Computed values

1. Li7Mn4RhO12 (C2): DFT-r2SCAN density 4.502 g/cm³, mean distance to the nearest neighbour 1.962 Å, lattice constant a 5.067 Å, lattice constant b 8.582 Å, lattice constant c 9.661 Å, β of the conventional cell 98.49 °
2. ThCu2Sn2 (P4/nmm): PET-MAD-S 1.6 (machine-learned potential) volume 20.8 Å³ per atom
3. Mg2PBr (P3m1): PET-MAD-S 1.6 (machine-learned potential) lowest optical phonon at the zone centre (negative if imaginary) 79.09 cm⁻¹
4. Sn3STe2 (I4/mmm): DFT-PBEsol volume 28.7 Å³ per atom
5. fcc Ag: DFT (LDA) bulk modulus 135 GPa; vs lab value: bulk modulus 100 GPa (fcc)
6. ordered AlP0.5Sb0.5 (R3m): DFT-PBEsol volume 24.5 Å³ per atom
7. PtRh4Al5 (P4/m): DFT-PBEsol formation energy -1.06 eV per atom
8. karelianite (V2O3), +1.5% (0001) biaxial strain, out-of-plane dimension fixed: DFT (LDA) theoretical band gap 0.00 eV; vs lab value: unstrained V2O3 (phase not stated): band gap 0.6 eV (approximate, insulating phase below about 150 K)
9. FeCoSeTe, atomically thin sheet: rSCAN (remark: doubtful) density of states within about 0.2 eV of the Fermi level 0.444 states/eV per atom
10. Ba2GaTaO6 (P4/mmm), (100) in-plane biaxial strain of -1.2%: PBE+rVV10L energy relative to the unstrained cell 3.979 meV/atom, mean in-plane stress, positive in tension -3.657 GPa
11. CoNiSi (F-43m): DFT-PBEsol density of states within about 0.2 eV of the Fermi level 1.584 states/eV per atom, mean Fermi velocity 1.925 10⁵ m/s, spin polarisation near the Fermi level -65.79 %, largest spin moment on one atom 1.194 μB
12. VSSe (P-6m2), +2% (0001) biaxial strain, out-of-plane dimension fixed: LDA (VWN) density of states within about 0.2 eV of the Fermi level 0.863 states/eV per atom, spin polarisation near the Fermi level -16.85 %, largest spin moment on one atom 0.443 μB
13. hexagonal HgO, (0001) in-plane biaxial strain of -0.75%: MACE-MPA-0+D3(BJ) (machine-learned potential) energy relative to the unstrained cell 0.377 meV/atom, mean in-plane stress, positive in tension -0.486 GPa
14. RhCu3Al8 (C2): DFT (LDA) volume 14.4 Å³ per atom
15. ordered Mg0.5Zn0.5Se (P3m1): DFT-PBEsol electron effective mass 0.13 electron masses
16. ordered Ta0.2Nb0.8P (P-6m2): PET-OMat-S (machine-learned potential) shear modulus (Hill average) 119.3 GPa, Young's modulus (Hill average) 295.3 GPa, elastic constant C11 273.1 GPa, elastic constant C12 119.8 GPa, elastic constant C13 124.5 GPa, elastic constant C33 441.9 GPa
17. YLaAl2Si2 (Imm2): DFT-PBE density 4.326 g/cm³, mean distance to the nearest neighbour 2.676 Å, lattice constant a 4.215 Å, lattice constant b 4.226 Å, lattice constant c 14.57 Å, mean distance from the Y site to its 12 nearest neighbours 3.210 Å
18. Ti2SnO6 (C222): DFT-PBEsol formation energy -2.47 eV per atom
19. β-Ge3N4 (P63/m), -0.8% uniaxial strain along [0001]: HSE06@PBE theoretical band gap 3.28 eV
20. TaNb5N6 (Cm): DFT (LDA) (remark: doubtful: it includes the strain energy of another functional's geometry) formation energy -1.75 eV per atom
21. SnSi5 (P3m1): DFT-r2SCAN (remark: doubtful: it includes the strain energy of another functional's geometry) formation energy 0.11 eV per atom
22. ScInAlN3 (P3m1): DFT-r2SCAN hole mass (harmonic mean over directions) 0.867 m_e
23. cubic ZrN: optB86b-vdW volume 12.0 Å³ per atom; vs lab value: volume 11.99 Å³/atom (diffraction)
24. ordered Mg1.5Cd1.5Sb2 (P-42m), at 3 GPa: DFT-PBEsol volume 27.4 Å³ per atom
25. In2GaAlN4 (Cm): BLYP hole mass (harmonic mean over directions) 0.328 m_e
26. rock-salt HfN, -3% [001] uniaxial strain, lateral dimensions fixed: DFT-PBE (remark: without LO-TO splitting) highest zone-center phonon 576 cm⁻¹
27. NbWS2Se2, atomically thin sheet, in-plane ε_xx = ε_yy = -0.75%: DFT-PBEsol work function 5.65 eV
28. NbMoSe2Te2 (P-6m2): PBE+rVV10L volume 23.7 Å³ per atom
29. Lu2YSc3O9 (P3m1), (0001) in-plane biaxial strain of -3%: DFT-r2SCAN electron effective mass 1.27 electron masses
30. CrTaS4, atomically thin sheet: DFT-PBEsol (remark: not the ground state) density of states within about 0.2 eV of the Fermi level 0.506 states/eV per atom, spin polarisation near the Fermi level 39.05 %, largest spin moment on one atom 2.434 μB
31. ordered TiW0.5Mo0.5Al6 (I4/mmm), at 3 GPa: DFT-PBEsol density of states within about 0.4 eV of the Fermi level 0.337 states/eV per atom
32. InSbSe3 (Immm): DFT-PBEsol density of states within about 0.2 eV of the Fermi level 0.354 states/eV per atom